We ran r2SCAN+rVV10 on Ag₂GaRb₃S₄ (P2₁/c) (temperature: 300) and found that its lattice thermal conductivity along the c axis at room temperature (BTE, r2SCAN) is 0.36 W/m-K.

We ran r2SCAN+rVV10 on KAg3Sn4Si6As12 (R3m) (temperature: 300) and found that its lattice thermal conductivity along the c axis at room temperature (BTE, r2SCAN) is 0.93 W/m-K.

When AsCdSb (I2₁2₁2₁) (temperature: 300) is calculated with r2SCAN+rVV10, the lattice thermal conductivity along the c axis at room temperature (BTE, r2SCAN) is 3.46 W/m-K.

When Mg5Sn3(CN2)2N6 (R-3m) (temperature: 300) is calculated with DFT (r2SCAN), the lattice thermal conductivity along the c axis at room temperature (BTE, r2SCAN) is 5.98 W/m-K.

When BaBe₃O₄ (P6̄2c) (temperature: 300, grain: 20) is calculated with DFT (r2SCAN), the lattice thermal conductivity along the c axis at room temperature (BTE, r2SCAN) is 13.27 W/m-K.

We ran DFT (r2SCAN) on theta-Al2O3 (C2/m) (temperature: 300) and found that its lattice thermal conductivity along the c axis at room temperature (BTE, r2SCAN) is 34.96 W/m-K and its lattice heat conductivity over linear thermal expansivity (λ_lat/α) at room temperature with the r2SCAN functional is 8.38 MW/m. Measurements on Al2O3 (corundum, R-3c) find a thermal conductivity of 0.33 W/(cm K), or 33 W/(m K) (along c, 298 K).

When BaLu₂O₅Zn (Pnma) (temperature: 300) is calculated with DFT (r2SCAN), the lattice thermal conductivity along the c axis at room temperature (BTE, r2SCAN) is 4.36 W/m-K.

We ran r2SCAN+rVV10 on ordered Cd₀.₅Zn₀.₅Sb (Pca2₁) (temperature: 300) and found that its lattice thermal conductivity along the c axis at room temperature (BTE, r2SCAN) is 0.66 W/m-K.

When LiIn3GaP3TeS (Imm2) (temperature: 300) is calculated with r2SCAN+rVV10, the lattice thermal conductivity along the c axis at room temperature (BTE, r2SCAN) is 3.01 W/m-K.

We ran DFT (r2SCAN) on rutile O₂Sn (temperature: 300) and found that its lattice thermal conductivity along the c axis at room temperature (BTE, r2SCAN) is 59.84 W/m-K. As measured, O2Sn (P42/mnm) has a thermal conductivity of 98 W/(m K) (along c, 300 K).

We ran DFT (r2SCAN) on Ge₃MgO₆ (P312) (temperature: 300) and found that its lattice thermal conductivity along the c axis at room temperature (BTE, r2SCAN) is 22.61 W/m-K and its lattice thermal conductivity enhancement on isotopic purification at room temperature (r2SCAN) is 3.5 %.

When BeSe₂Zn (R3m) (temperature: 300) is calculated with r2SCAN+rVV10, the lattice thermal conductivity along the c axis at room temperature (BTE, r2SCAN) is 19.97 W/m-K and the gain in phonon thermal conductivity at room temperature on removing isotope scattering (r2SCAN with a dispersion correction) is 10.3 %.